Sr2Au2AsSb [P3m1] (in the Ca2Au2AsSb lattice) was studied in HSE, where its calculated band gap equals 0.00 eV.

Within r2SCAN+rVV10, LaCoNiGa5 [C2] is found to have a calculated band gap of 0.00 eV.

Cd3GeTe4 [Pm-3m] was studied in rMS-RPBEl, where its calculated band gap equals 0.00 eV.

Within HSE, La4Ag5Au [Amm2] is found to have a calculated band gap of 0.00 eV.

Cu4Al [P213] (+2% biaxial strain in the (110) plane) was studied in DFT-LDA, where its calculated band gap equals 0.00 eV.

TaCr2Ga [P4/mmm] was studied in PBEsol+DMFT, where its calculated band gap equals 0.00 eV.

wurtzite InN [P63mc] (+3.38% shear strain between [1-100] and [11-20]) was studied in B3LYP, where its calculated band gap equals 0.88 eV. In the lab, unstrained InN (P63mc) shows a band gap of 0.7 eV (photoluminescence).

Within r²SCAN, C4H6 [C2/m] ((001) in-plane biaxial strain of -2.25%, no out-of-plane cell relaxation) is found to have a calculated band gap of 5.23 eV.

Within HSE, MgRuCuZn [Pmmm] is found to have a calculated band gap of 0.00 eV.

Within PBEsol+SOC, TaCo2Al [Fm-3m] (biaxially strained by -0.5% in the (001) plane) is found to have a calculated band gap of 0.00 eV.

Within PBEsol+U+SOC, CsTmO2 [R-3m] (in the RbTmO2 lattice) is found to have a calculated band gap of 2.33 eV.

MnTiVSe4 [Cm] (moments aligned ↑↑↓↓) was studied in WC, where its calculated band gap equals 0.00 eV.